## Na2AgBiSb2 (P-4m2)
PET-MAD-S 1.6 (machine-learned potential) results
remark: doubtful: it relaxed to a cell whose proportions differ from the given one's by over 8%
lowest optical phonon at the zone centre (negative if imaginary): 42.98 cm⁻¹

## SnSi₂O₆ (C2/c)
DFT (PBE) results
theoretical band gap: 3.33 eV

## rock salt beryllium sulfide
r2SCAN meta-GGA results
formation energy: -0.61 eV per atom
measured: BeS (F-43m): formation enthalpy = -233 kJ/mol (298 K, thermochemical tables)

## ordered Na₁.₅Li₀.₅MnO₃ (P-31m)
r2SCAN meta-GGA results
largest spin moment on one atom: 2.920 μB

## 3R-molybdenum ditelluride (R3m)
PET-OMat-S (machine-learned potential) results
remark: doubtful: it includes the strain energy of another functional's geometry
formation energy: -0.27 eV per atom
measured: MoTe2 (P21/m): formation enthalpy = -84 kJ/mol (powder, 298.15 K, quoted from O'Hare and Hope)

## SrHfSb2Te2 (P4mm), -1.5% biaxial strain in the (100) plane
PET-OMAD-S+D3(BJ) (machine-learned potential) results
lowest optical phonon at the zone centre (negative if imaginary): 60.90 cm⁻¹

## ordered Hf₀.₅Ti₀.₅Se₂ (P-4m2), at p = 4 GPa
DFT (PBE) results
remark: doubtful
density of states within about 0.2 eV of the Fermi level: 0.105 states/eV per atom

## Ag₂ZnPbS₄ (I-42m)
PBE+D3(BJ) results
remark: doubtful
density of states within about 0.2 eV of the Fermi level: 0.217 states/eV per atom

## AlB2-type scandium diboride
MACE-MPA-0 (machine-learned potential) results
remark: without LO-TO splitting
highest zone-center phonon: 729 cm⁻¹

## Mo₆SbSe₈ (R-3)
DFT (PBE) results
volume: 21.4 Å³ per atom

## magnesite (magnesium carbonate)
PBE0@PBE results
theoretical band gap: 7.89 eV

## La2CoTiO6 (Fm-3m)
DFT (PBEsol) results
remark: not the ground state
density of states within about 0.2 eV of the Fermi level: 0.505 states/eV per atom
spin polarisation near the Fermi level: -74.83 %
largest spin moment on one atom: 2.461 μB
measured: La2CoTiO6 (P21/c): ordered moment = 2.88 μB (for Co, 1.5 K, neutron powder diffraction)

## TiZrS₃O (Amm2)
SevenNet-l3i5 (machine-learned potential) results
formation energy: -1.65 eV per atom

## palladium diphosphide (C2/c), ε_biax = +1.5% in the (001) plane
PET-OMat-S (machine-learned potential) results
remark: without LO-TO splitting
highest zone-center phonon: 435 cm⁻¹

## Ag (P6/mmm)
DFT (PBEsol) results
lowest optical phonon at the zone centre (negative if imaginary): -54.40 cm⁻¹

## HT-lithium cobalt oxide, under uniaxial strain of +4.5% in the [0001] direction
DFT (PBEsol) results
energy relative to the unstrained cell: 9.128 meV/atom
uniaxial stress, positive in tension: 8.675 GPa

## SnSi3 (P3m1)
DFT-LDA results
remark: without LO-TO splitting
highest zone-center phonon: 468 cm⁻¹

## ScN (P63mc), on the lattice of InN
DFT (PBEsol) results
mean distance to the nearest neighbour: 2.146 Å
mean distance from the Sc site to its 4 nearest neighbours: 2.159 Å

## GeIn₂STe₃ (R3m)
rev-vdW-DF2 results
volume: 27.8 Å³ per atom

## wurtzite beryllium telluride, ε_biax = -0.75% in the (0001) plane
DFT (PBE) results
lattice constant a: 3.961 Å
lattice constant c: 6.602 Å
density: 5.058 g/cm³
mean distance to the nearest neighbour: 2.437 Å
shortest distance from Te to its first shell of neighbours: 2.437 Å
longest distance from Te to its first shell of neighbours: 2.459 Å
measured: unstrained BeTe (F-43m): density = 5.09 g/cm³

## TiNbCo4Al2 (P-4m2)
DFT (PBEsol) results
remark: doubtful: it includes the strain energy of another functional's geometry
formation energy: -0.28 eV per atom

## Ge₂PBr, 2D sheet, -2.4% in-plane biaxial strain
r2SCAN meta-GGA results
ionization energy: 5.54 eV

## ordered AlSb₀.₂₅As₀.₇₅ (P3m1)
PET-OMat-S (machine-learned potential) results
volume: 25.1 Å³ per atom

## niobium nitride (Fm-3m), at p = 12 GPa
r2SCAN meta-GGA results
density of states within about 0.2 eV of the Fermi level: 0.416 states/eV per atom
mean Fermi velocity: 9.125 10⁵ m/s

## CoNiSi4 (R-3m), -0.5% uniaxial strain along [1-100]
SevenNet-0 (machine-learned potential) results
volume: 13.1 Å³ per atom

## RbFeF4 (P4/mmm)
DFT (PBEsol) results
volume: 16.1 Å³ per atom
measured: RbFeF4 (Pbcm): volume = 15.30 Å³/atom (diffraction)

## FeNiP₂Br₂ (Pm), (001) plane strained biaxially by -3.6%, remaining dimensions unchanged
DFT (PBEsol) results
density of states within about 0.2 eV of the Fermi level: 0.543 states/eV per atom
energy relative to the unstrained cell: 28.00 meV/atom
mean in-plane stress, positive in tension: -8.095 GPa

## ordered Cd₀.₂₅Zn₀.₇₅S₀.₅Se₀.₅ (P3m1), at p = 6 GPa
Stillinger-Weber (force field) results
volume: 20.9 Å³ per atom

## KSrAl7Ge (P4mm)
DFT (PBE) results
theoretical band gap: 0.00 eV

## Si₂CGe (Cm)
DFT (PBEsol) results
volume: 15.1 Å³ per atom

## WHfCSi (R3m), on the lattice of WTiCSi
r2SCAN meta-GGA results
density of states within about 0.2 eV of the Fermi level: 0.477 states/eV per atom
mean Fermi velocity: 4.270 10⁵ m/s

## SiPb (P6₃mc), at p = 2 GPa
DFT (PBEsol) results
density of states within about 0.2 eV of the Fermi level: 0.076 states/eV per atom